TiPd3 [I4/mmm], neutral Pd-site vacancy (V_Pd) (site 2 of 2), 32-atom supercell, Pd-rich conditions; rev-vdW-DF2 (remark: doubtful: it includes the strain energy of another functional's geometry); formation energy: 2.10 eV
In8As7Sb [I-42m], neutral Sb-on-As antisite (site 2 of 3), 32-atom cell; r2SCAN; mean outward shift of the defect site's first shell of neighbours: 0.124 Å; largest shift of a host atom: 0.132 Å
VIrCuGa(110) surface [F-43m], 18.9 Å thin film; PBEsol; work function: 4.79 eV
Rh3Pt [P63/mmc], neutral Rh-site vacancy (V_Rh), 24-atom supercell; r2SCAN+SOC; density of states within about 0.4 eV of the Fermi level: 1.649 states/eV per atom
MoPt8 [I4/mmm]; r2SCAN; formation energy: -0.20 eV/atom
NaAgN2O4 [Fdd2]; PBEsol; volume: 14.0 Å³/atom [measured: volume = 14.39 Å³/atom (diffraction)]
Hf2ZrTiTe8 [C2/m], sheet, 2 layers; rVV10; cleavage energy: 0.45 J/m2
Hf4Co7Ge6 [Im-3m], Ni on the Co site (Ni_Co) (6-fold site), 14.3% Ni-doped; PBEsol; density of states within about 0.4 eV of the Fermi level: 0.581 states/eV per atom